Computed values

With PET-MAD-S 1.6 (machine-learned potential), we obtain for Sc2Lu2AsP3 (space group I4/mmm, No. 139) a mean atomic volume of 20.3 Å³/atom.
With DFT-LDA, we obtain for NbWSe4 (space group Cm) an electronic DOS in a window of about ±0.2 eV centered on the Fermi energy of 0.505 states/eV per atom.
With BLYP, we obtain for GaInAlB3N3P3 (space group P3, No. 143) a CBM effective mass of 0.27 m_e.
Calculations on a neutral As vacancy defect in Cu2Sb-type Fe2As (24-atom host supercell) with GGA-PBE yield an electronic DOS in a window of about ±0.4 eV centered on the Fermi energy of 0.938 states/eV per atom, a degree of spin polarisation around EF of -42.62 %, a cell spin magnetic moment of 29.52 Bohr magnetons and a maximum local spin moment of 2.606 Bohr magnetons.
With r²SCAN, we obtain for a (11-20)-oriented InKS2 surface (space group R-3m, No. 166) (7.9 Å thick) a VBM depth below vacuum of 5.46 eV.
Calculations on a (1 1 0)-oriented L10 CuNi surface (10.6 Å thick) with r²SCAN (remark: doubtful: it includes the strain energy of another functional's geometry) yield a surface formation energy of 2.16 J m⁻².
With PET-OMAD-S (machine-learned potential), we obtain for the (11-20) surface of InGaSb2 (space group P3m1) (6.7 Å film) a surface formation energy of 0.41 J m⁻².
With PW91, we obtain for GeSi2N4 (space group P21/m, No. 11) a computed widest band gap in the vicinity of the Fermi level of 3.721 eV and a computed energy of the lowest unoccupied state relative to the highest occupied state of 3.721 eV.
Calculations on LuLa3O6 (space group R-3, No. 148) with PBEsol0 yield a computed bandgap of 6.03 eV.
Calculations on luzonite-type Ga3InP4 with GGA-PBEsol (remark: doubtful) yield a Debye temperature (elastic) of 387.9 K.
With SevenNet-0 (machine-learned potential), we obtain for CsRb3Li2In2Cl12 (space group R3m) a mean atomic volume of 28.5 Å³/atom.
With GGA-PBEsol, we obtain for VNbSe4 (space group P21/c) a shortest interatomic distance of 2.473 Å.
With GGA-PBEsol, we obtain for neutral interstitial Se in Sn3SeTe2 (space group P-3m1, No. 164) (24-atom host supercell, chemical potentials taken from the elemental phases) a formation energy E_f of 1.83 eV.
Calculations on a Sb substitutional on Se in PtSSe (space group P2/m, No. 10) (25% Sb-doped) with optB88-vdW yield an electronic DOS in a window of about ±0.4 eV centered on the Fermi energy of 0.234 states/eV per atom.
With HSE, we obtain for NbTaN2 (space group Imm2, No. 44) a computed bandgap of 0.96 eV.
With HSE06@PBE, we obtain for a 2D sheet of Ga2InSe2S an electron affinity χ of 3.72 eV.
Calculations on C15 Al2Sc (space group Fd-3m, No. 227) with WC yield an electronic DOS in a window of about ±0.4 eV centered on the Fermi energy of 0.544 states/eV per atom.
With r2SCAN+D3(BJ), we obtain for a 2D sheet of W2S3Se (space group Pm, No. 6) (thickness 1 layer) a VBM depth below vacuum of 5.71 eV.
Calculations on a neutral C vacancy defect (next to 1 Hf, 2 Nb and 3 Ta) in NbTa2HfC4 (space group P2/m, No. 10) (32-atom host supercell) with r²SCAN yield an electronic DOS in a window of about ±0.4 eV centered on the Fermi energy of 0.269 states/eV per atom.
Calculations on a (1 1 0)-oriented zinc blende SnGe surface (11.0-Å-thick slab passivated with hydrogen) with GGA-PBE yield a VBM depth below vacuum of 4.49 eV.
With PBE+D3(BJ), we obtain for an I substitutional on Se (2-fold site) in Sb2Se3 (space group Pnma, No. 62) (1/24 substitution) a ΔE_sub of 0.31 eV.
Calculations on TiZrO4 (space group I-4m2, No. 119) with HSE yield a computed lowest direct band-gap energy E_dir of 4.147 eV. In experiments on TiZrO4 (alloy, Pbcn), the band gap is 3.65 eV (diffuse reflectance at room temperature).
Calculations on a (10-10)-oriented CuAl2 surface (space group P-3m1, No. 164) (14.7 Å thick) with PBEsol+D3 yield a workfunction of 4.25 eV.
With GGA-PBE, we obtain for ferroelectric orthorhombic HfO2 a mean atomic volume of 11.4 Å³/atom. Experimentally, HfO2 (P21/c) has a volume of 11.53 Å³/atom (diffraction).
Calculations on a Ca substitutional on Ba in TaBaO3 (space group Pm-3m, No. 221) (1/8 substitution) with GGA-PBEsol (remark: doubtful) yield an electronic DOS in a window of about ±0.4 eV centered on the Fermi energy of 0.258 states/eV per atom.
Calculations on IrTaSi2 (space group Pmn21, No. 31) with GGA-PBE yield a formation energy from the elements of -0.39 eV atom⁻¹.
With PET-OMat-S (machine-learned potential), we obtain for the (110) surface of zinc-blende GaSb (space group F-43m) (6.6 Å film) a surface formation energy of 0.46 J m⁻².
Calculations on NiIn2 (space group I4/mcm) with GGA-PBE yield a formation energy from the elements of -0.11 eV atom⁻¹.
With r²SCAN, we obtain for a (1 1 0)-oriented SnZnSb2 surface (space group I-42d, No. 122) (8.9 Å thick) an electron affinity χ of 4.48 eV.
With AM05, we obtain for a Ge substitutional on Si (site 5 of 5) in NiPt4Mo2Si5 (space group Pm, No. 6) (1/10 substitution) an electronic DOS in a window of about ±0.4 eV centered on the Fermi energy of 0.471 states/eV per atom.
With B3LYP, we obtain for LiBr (space group I4/mmm, No. 139) (+2% biaxial strain in the (001) plane) a computed widest band gap in the vicinity of the Fermi level of 6.453 eV and a computed energy of the lowest unoccupied state relative to the highest occupied state of 6.453 eV. As measured, unstrained LiBr (Fm-3m) has an optical gap of 7.2 eV (lowest absorption peak).
Calculations on a neutral N vacancy in wurtzite GaN (space group P63mc) (under +2% of biaxial strain in the (0001) plane, 36-atom cell, Ga-rich) with GGA-PBEsol yield a formation energy E_f of 2.71 eV.